DFT results

Within hybrid DFT (HSE06), Al2AsP in P-4m2 is found to have a cell volume per atom of 21.7 Å^3/atom.

Within DFT (r2SCAN), PtTa4 in I4/m is found to have a lattice parameter along the a axis of 7.135 angstrom, a c lattice constant of 3.412 angstrom, a ρ of 17.57 g/cm³, a mean nearest-neighbour (NN) spacing of 2.823 angstrom and a mean Ta–neighbor distance (14 nearest neighbors) of 3.015 angstrom.

Within DFT (r2SCAN), scheelite-type YVO4 in I41/a is found to have a ρ of 4.770 g/cm³, a mean nearest-neighbour (NN) spacing of 1.832 angstrom, a lattice parameter along the a axis of 5.034 angstrom, a c lattice constant of 11.20 angstrom and a shortest interatomic distance involving V of 1.727 angstrom. In experiments on YVO4 (I41/a), a = 5.04, c = 11.24 Å (powder, X-ray diffraction). In experiments on YVO4 (I41/amd), the density is 4.22 g/cm³ (298 K).

Within DFT-PBEsol, Rh3Sn in P63/mmc is found to have a cell volume per atom of 14.9 Å^3/atom.

RbSTl in P3m1 was studied in SCAN+rVV10, where its theoretical minimum direct band gap equals 1.816 eV.

Ir3NiPd2Sc6 in Cmmm was studied in PET-OMat-S (machine-learned potential), where its arithmetic mean of the Voigt and Reuss shear moduli equals 52.29 GPa, its Young's modulus E in the Hill approximation equals 138.0 GPa, its maximum zone-centre vibrational frequency of the computational cell equals 300.3 cm^-1, its mixing energy relative to Sc2IrPd and Sc2IrNi in the P4/mmm structure equals 7.516 meV per atom, its Hill-averaged Poisson ratio equals 0.320 and its vL (polycrystal) equals 4.681 km s⁻¹.

Within optB88-vdW, Nb3Pt4Ta5 in I4mm is found to have a density of states within about 0.4 eV of the Fermi energy of 0.779 states/eV per atom.

Within WC, Pd4CuSi3 in P4/mmm (remark: doubtful: it includes the strain energy of another functional's geometry) is found to have a formation energy of -0.36 eV per atom.

Zn2SeTe in P3m1 was studied in DFT-PBEsol, where its theoretical band gap equals 0.45 eV. Experimentally, ZnSe0.5Te0.5 (alloy, F-43m) has a band gap of 2.12 eV.

Within DFT-PBEsol, La2Li3Ru in R-3m (on the lattice of La2RuZn3) is found to have a density of states within about 0.2 eV of the Fermi energy of 0.740 states/eV per atom, a free-carrier plasma energy averaged over all directions of 3.449 eV, an ab-plane unscreened plasma frequency of 3.558 eV, a bare c-axis plasma frequency ωp,c of 3.221 eV, a direction-averaged resistivity scaling figure of merit (ρ0λ) of 14.63 10⁻¹⁶ Ω m² and a ρ0λ within the basal plane of 13.38 10⁻¹⁶ Ω m².

Ag2Ba2F2SeTe in P4mm (+3% biaxial strain in the (100) plane, other dimensions held) was studied in DD-RSH-CAM, where its theoretical band gap equals 2.58 eV.

Within hybrid DFT (HSE06), LaNiCuGa in R3m (+1.5% uniaxial strain along [1-100]) is found to have a cell volume per atom of 19.2 Å^3/atom.

Al5P4As in I-4 (at 2 GPa) was studied in hybrid DFT (HSE06), where its theoretical band gap equals 2.20 eV.

C2VW in P31m was studied in DFT (r2SCAN), where its density of states within about 0.4 eV of the Fermi energy equals 0.342 states/eV per atom.

Within DFT (r2SCAN), BeCd3SeTe3 in Pmm2 is found to have a total (electronic + ionic) dielectric constant of 12.5.

Within r²SCAN+D3(BJ)-ATM, GeO8SiZr2 in I-4m2 is found to have a cell volume per atom of 11.3 Å^3/atom.